First-principles data

(11-20) trigonal InGaN2 surface (P3m1), t_film = 10.1 Å | HSE06@PBE | theoretical E_g: 1.64 eV [experiment: In0.5Ga0.5N (alloy, wurtzite, P63mc): band gap = 1.75 eV (film, 295 K, optical absorption)]
GaS, sheet | HSE06@PBE | theoretical E_g: 3.33 eV
monoclinic Ag2CuAl (Cm) | PBEsol | theoretical E_g: 0.00 eV
K2TeO3 (P-3) | PBEsol | theoretical E_g: 3.45 eV
(010) orthorhombic NbWMo surface (Fmm2), t_film = 11.3 Å | PBEsol | theoretical E_g: 0.00 eV
cubic K2TaBiO6 (Fm-3m) | HSE06@PBE | theoretical E_g: 1.91 eV
(001) monoclinic HfTiO4 surface (C2/m), t_film = 19.4 Å | PBEsol | theoretical E_g: 3.14 eV [experiment: HfTiO4 (orthorhombic, Pbcn): optical gap = 3.42 eV (film, annealed, indirect allowed transition, XPS Hf:Ti 0.38:0.62, optical absorption)]
(001) PdF2-type MgF2 surface, t_film = 7.5 Å | PBE0@PBE | theoretical E_g: 8.38 eV [experiment: bulk MgF2 (P42/mnm): band gap = 12.2 eV]
(110) zinc-blende ZnSe surface, t_film = 8.1 Å | HSE06@PBE | theoretical E_g: 2.76 eV [experiment: ZnSe (F-43m): band gap = 2.7 eV (p-type)]
orthorhombic KO4Cl | PBE+D3 | theoretical E_g: 5.53 eV [experiment: band gap = 6.0 eV (approximate value)]
orthorhombic LaYTe6 (Amm2), sheet, 1-layer slab | PBE | theoretical E_g: 0.00 eV
(110) cubic MgTe surface (Fm-3m), t_film = 4.2 Å | PBE0@PBE | theoretical E_g: 2.95 eV [experiment: bulk MgTe (phase not stated): band gap = 3.5 eV (approximate value)]
SnGeSeTe (P4mm) | HSE06@PBE (remark: doubtful: the step to a band edge, which was taken from another method's bands, may not hold here) | theoretical E_g: 0.44 eV
(100) θ-Al2Cu surface (I4/mcm), t_film = 12.0 Å | r2SCAN | theoretical E_g: 0.00 eV [experiment: bulk Al2Cu (Al2Cu type, I4/mcm): band gap = 0 eV (a metal, no gap)]
rhombohedral AgInS2 (R-3m) | HSE06@PBE (remark: doubtful: the step to a band edge, which was taken from another method's bands, may not hold here) | theoretical E_g: 0.92 eV [experiment: AgInS2 (chalcopyrite, I-42d): band gap = 1.87 eV (300 K)]
TaZrCN (P3m1) | HSE06 | theoretical E_g: 0.00 eV